DFT results

Within DFT (r2SCAN), monoclinic Y4SiPTeSe (P2/m) is found to have a cell volume per atom of 25 Å³/atom.
Within DFT (r2SCAN), monoclinic ordered Mg0.5Hg0.5Se (C2/c) (remark: doubtful: it relaxed to a cell whose proportions differ from the given one's by over 8%) is found to have a cell volume per atom of 26 Å³/atom.
Within hybrid DFT (HSE06), YPdAu4 (R3m) is found to have a cell volume per atom of 19 Å³/atom.
Within DFT (r2SCAN), cubic TaAl (Pm-3m) is found to have a cell volume per atom of 17 Å³/atom.
cubic Hf5SnN8 (F-43m) was studied in DFT (r2SCAN), where its cell volume per atom equals 13 Å³/atom.
Within SevenNet-0 (machine-learned potential), MnFe4Pt3 (Pm) (+2% biaxial strain in the (001) plane) (remark: doubtful) is found to have a cell volume per atom of 13 Å³/atom.
Within DFT-PBEsol, rhombohedral V4TiC5 (R-3m) (at p = 6 GPa) is found to have a cell volume per atom of 9 Å³/atom.
Within DFT (r2SCAN), TiTaCu5Pt (Pmm2) (-2.4% biaxial strain in the (001) plane) is found to have a cell volume per atom of 13 Å³/atom.
Within DFT (LDA), tetragonal lithium aluminum diselenide (LiAlSe2) (I-42d) is found to have a cell volume per atom of 22 Å³/atom.
rhombohedral Pb4GeS2Se3 (R3m) was studied in PET-OMat-S (machine-learned potential), where its cell volume per atom equals 28 Å³/atom.
cubic copper (Cu) (Fm-3m) (uniaxially strained by +3% along [001]) was studied in EAM (force field), where its cell volume per atom equals 12 Å³/atom. In experiments on unstrained Cu (Fm-3m), the volume is 11.81 Å³/atom (diffraction).
rhombohedral CaCuAl4Ge2 (R-3m) was studied in DFT (r2SCAN), where its cell volume per atom equals 19 Å³/atom.